First-principles data

CaPd2Al3 [P6/mmm] was studied in r²SCAN, where its bulk elastic modulus equals 102 GPa.

Within HSE06, HfMo2O8 [P213] is found to have a calculated electronic band gap of 5.00 eV.

TbB [Cmcm, No. 63] was studied in r2SCAN+D4, where its elongation of the equilibrium morphology equals 1.04, its Wulff shape flatness equals 1.76, its fraction of the Wulff shape covered by the predominant {hkl} family equals 33 %, its ⟨γ⟩_Wulff equals 1.31 J/m2, its nanoparticle formation energy (size 5 nm) equals -0.278 eV atom⁻¹ and its Wadell sphericity of the Wulff polyhedron equals 0.89.

The (11-22) surface of Nb2MnFe3 [P63/mmc] was studied in r²SCAN, where its surface energy σ equals 2.57 J/m2.

Pd2YSr (110) [P4/mmm, No. 123] was studied in r2SCAN+rVV10, where its surface energy σ equals 1.00 J/m2.

Ir5Ru2 [R-3m, No. 166] was studied in r²SCAN, where its ΔHf equals 0.03 eV atom⁻¹.

CdHf2N [P63/mmc, No. 194] was studied in r²SCAN, where its calculated electronic band gap equals 0.00 eV.

La6As5Te [C2/m, No. 12] was studied in PBEsol, where its total magnetic moment per atom equals 0.00 μB/atom.

Within r²SCAN, a v_O (q = 0) center in FeInB2O6 [R-3, No. 148] (oxygen chemical potential at its upper limit) is found to have a formation energy of 4.92 eV.

LuNaCl4 (110) [Pbcn, No. 60] was studied in r²SCAN, where its ionization energy equals 7.93 eV.

Within r²SCAN, GaZn2Ag8 [C2/m, No. 12] is found to have a mean atomic volume of 16.6 A^3/atom.

Within derived from HSE06, and from the study of doping limits (r2SCAN+rVV10, against HSE06's band edges), In2GeTe [I-42d, No. 122] is found to have a width of the Fermi-level window between the doping limits of 0.75 eV.

Within r²SCAN, Nb4SrO6 (001) [P4/mmm, No. 123] (remark: on the NbO2 side of (001), C next to Nb, H to O) is found to have a dissociation barrier of adsorbed CH4 (r2SCAN) of 1.77 eV, a CH4 dissociation barrier starting from the gas-phase molecule at the r2SCAN level of 1.58 eV, a final-state energy for CH4 dissociation onto adjacent sites (r2SCAN) of 1.47 eV and a CH4 dissociation TS energy (r2SCAN) of 1.58 eV.

Within HSE06, GaY3O6 [Cmc21, No. 36] is found to have a calculated electronic band gap of 5.45 eV. As measured, GaY3O6 (Cmc21) has a band gap of 5.49 eV (powder, UV-visible absorption).

Within r2SCAN+rVV10, ordered ZnTe0.25Se0.5S0.25 (102) [I-4, No. 82] is found to have an E_vac − E_VBM (semilocal DFT) of 5.80 eV and a semi-local DFT electron affinity (EA) of 3.95 eV.

Within the RPA on formation and cohesion (on r2SCAN's orbitals), Zr2Hf3N4 [C2/m, No. 12] (remark: from hcp Zr) is found to have a formation energy in the random phase approximation of -1.63 eV atom⁻¹.

Within r2SCAN+rVV10, Ga3Y10Si3 [P-62m, No. 189] is found to have a mean atomic volume of 25.4 A^3/atom.

Within r2SCANh, ZrZn16Si7O32 [I-4, No. 82] is found to have a ΔHf of -2.29 eV atom⁻¹.

A v_Zn (q = 0) center in Zn4Au2La [P42/mnm, No. 136] (zinc chemical potential at its upper limit) was studied in r²SCAN, where its formation energy equals 0.79 eV.

Within r²SCAN, SnSc4O (10-1) [C2/c, No. 15] is found to have a surface energy σ of 1.22 J/m2.

Within r²SCAN, Ca2SnGeSi2O10 [P-1] is found to have a G of 69 GPa and a Young's modulus of 177 GPa.

Sc20O19 (120) [I4/m, No. 87] was studied in r²SCAN (remark: on (120), with the saddle 0.41 eV below the gas), where its NH3 dissociation barrier starting from the gas-phase molecule at the r2SCAN level equals 0.00 eV.

Within r²SCAN, Hg3Hf5 (321) [I4/mcm, No. 140] is found to have an E_vac − EF of 4.10 eV.

Within PBEsol, CaGe [Cmcm, No. 63] is found to have a ΔHf of -0.71 eV atom⁻¹.